DFT results

Formula & Symmetry & Case & Method & Remark & Highest Γ-point phonon frequency [cm-1] & expt. \\
\hline
L12 Ni3Co & Pm-3m & +1.6% biaxial strain in the (001) plane & HSE & doubtful: the cells may be in different spin or electronic states, so their differences needn't come from the stated change; without LO-TO splitting & 302 & - \\
Pb2CsF5 & I4/mmm & - & PET-MAD-S 1.6+D3(BJ) (machine-learned potential) & without LO-TO splitting & 307 & - \\
AlGaO3 & R3m & at 2 GPa & r2SCAN+D3(BJ) & without LO-TO splitting & 796 & - \\
CdK2GeSe4 & I-4 & - & GGA-PBEsol & without LO-TO splitting & 270 & - \\
copper(I) phosphate & P-43m & - & GGA-PBEsol & without LO-TO splitting & 936 & - \\
ordered LiSe0.75S0.25 & P3m1 & - & GGA-PBEsol & without LO-TO splitting & 343 & - \\
BaTeO3 & P21/m & - & GGA-PBEsol & without LO-TO splitting & 727 & highest zone-centre phonon 750 cm⁻¹ (infrared absorption) \\
Al6ScY & P-6m2 & - & GGA-PBEsol & without LO-TO splitting & 329 & - \\
CuInSe2 & R-3m & - & r²SCAN & without LO-TO splitting & 317 & CuInSe2 (I-42d): highest zone-centre phonon 212 cm⁻¹ (unpolarised far-infrared reflectivity) \\
Cu4Si & Cmmm & - & PET-MAD-S 1.6 (machine-learned potential) & without LO-TO splitting & 366 & - \\
AlGa3P2Sb2 & Cmm2 & +1.5% uniaxial strain along [001] & GGA-PBEsol & without LO-TO splitting & 385 & - \\
CsKRb2Li4Te4 & I4mm & +1.5% biaxial strain in the (001) plane, other dimensions held & r²SCAN & without LO-TO splitting & 309 & - \\